We ran PET-OMAD-S (machine-learned potential) on anatase HfO2 in I41/amd (-3% biaxial strain in the (001) plane) and found that its energy difference ΔE with respect to the unstrained lattice is 21.78 meV per atom and its average in-plane normal stress (+ tensile, − compressive) is -8.517 GPa. We ran PBE on NbNiAl2 in I-4m2 (remark: without LO-TO splitting) and found that its maximum zone-center phonon frequency (no LO-TO splitting) is 359 1/cm. We ran PBE on Sn2O3 in P21/c (on the lattice of Pb2O3) and found that its electron effective mass is 1.24 m₀. When Mo<sub>3</sub>SnS<sub>8</sub> in Pmm2 is calculated with GFN1-xTB (tight binding) (remark: doubtful: it relaxed to a cell whose proportions differ from the given one's by over 8%), the lowest zone-center optical phonon frequency (negative if imaginary) is 20.24 1/cm. When InGa<sub>2</sub>P<sub>3</sub> in R3 is calculated with PBEsol, the computed minimum direct energy gap is 0.769 eV. We ran PBE on HfNbTi<sub>2</sub>O<sub>8</sub> in Pmmm and found that its largest Hf–ligand distance in the first coordination shell is 2.074 angstrom. We ran PET-OMAD-S (machine-learned potential) on B1 lead(II) sulfide and found that its volume per atom is 25.7 Å³ per atom. In the lab, it shows a volume of 26.15 Å³/atom (diffraction). When boron subphosphide in R-3m is calculated with GLLB-SC, the computed minimum direct energy gap is 3.819 eV.